Calculated properties

crystal & space group & system & method & remark & result & observed \\
\hline
CaTcO3 & R-3c & transition: Néel & r2SCAN fit to orders & - & mean-field T_N from exchange constants fitted to magnetic orderings 1050 K; Curie-Weiss temperature from energy mapping -1340 K; spin-wave bandwidth (total-energy mapping method) 184 meV; magnon velocity from energy mapping 58.5 km/s & - \\
ilmenite AgSbO$_{3}$ & - & (0001) face & r2SCAN & - & valence band maximum below the vacuum level 5.60 eV & - \\
Tl4O(CO3) & P-1 & - & r2SCAN & - & atomic volume 20.6 Å^3/atom & - \\
copper molybdenum sulfide CuMoS$_{2}$ & Pc & - & r2SCAN+rVV10 & - & atomic volume 16.5 Å^3/atom & - \\
NdZn$_{11}$ intermetallic & Pm$\bar{3}$m & - & r2SCAN & - & atomic volume 15.9 Å^3/atom & NdZn11 (I41/amd): volume = 16.07 Å³/atom (diffraction) \\
molybdenum gallium silicide MoGa$_{2}$Si & C2/c & - & r2SCAN & - & magnetization M 0.00 μ_B/atom & - \\
Mn1 N4 Ni1 Ti2 & P4/mmm, no. 123 & - & r2SCAN & - & mass density 5.93 g/cm³; E$_{hull}$ (compound itself excluded from the hull) 51 meV per atom; cohesive energy per atom 5.64 eV atom⁻¹; D(E$_{F}$) 0.29 per eV per atom & - \\
ZnInPTe & Pmn21 & - & r2SCAN+rVV10 & - & formation energy from the elements -0.44 eV atom⁻¹ & - \\
titanium cobalt nickel antimonide TiCoNi$_{2}$Sb$_{4}$ & P$\bar{3}$m1 & - & PET-OMat, harmonic, on a structure that the potential relaxed and DFT didn't & - & wavenumber of the lowest-lying q = 0 optical phonon computed with an ML potential (negative for an unstable mode) 81 1/cm; highest zone-centre mode wavenumber from an ML force field neglecting LO/TO splitting 254 1/cm; MLIP-predicted frequency of the softest cell-doubling mode (negative for an unstable mode) 45 1/cm; wavenumber of the largest imaginary mode from a machine-learned force field (written as negative, 0 if absent) 0 1/cm; phonon ω$_{max}$ (MLIP) 256 1/cm; ⟨ω$_{ph}$⟩ (ML potential) 155 1/cm & - \\
YZrIrO6 & Pbca & - & r2SCAN & - & formation energy from the elements -2.61 eV atom⁻¹ & - \\
Mn$_{2}$TaGa intermetallic & P4/mmm & - & r2SCAN & - & maximum local magnetic moment 2.80 μB; magnetization 0.85 T; magnitude of the spin polarisation of the Fermi-level density of states 42 %; min(E$_{non}$-FM) − E$_{FM}$ 28 meV per magnetic atom & - \\
YMgAuO3 & C2/m & - & r2SCAN & - & calculated band gap 1.81 eV & - \\
zirconium chromium silicide Zr$_{8}$Cr$_{7}$Si$_{15}$ & C2 & - & r2SCAN & - & mass density 5.54 g/cm³; cohesive energy per atom 5.23 eV atom⁻¹; D(E$_{F}$) 0.311 per eV per atom & - \\
cobalt niobium molybdenum sulfide Co$_{2}$NbMoS$_{6}$ & C2/m & - & r2SCAN+rVV10 & the magnetic order is undecided & magnetization M 0.04 μ_B/atom & - \\
dysprosium nickel platinum oxide DyNiPtO$_{4}$ & P$\bar{1}$ & - & r2SCAN+U & - & formation energy from the elements -1.98 eV atom⁻¹ & - \\
SrSb$_{2}$B$_{2}$O$_{7}$ & R32 & - & r2SCAN & - & mass density 4.93 g/cm³; E$_{hull}$ (compound itself excluded from the hull) 35 meV per atom; cohesive energy per atom 5.52 eV atom⁻¹ & - \\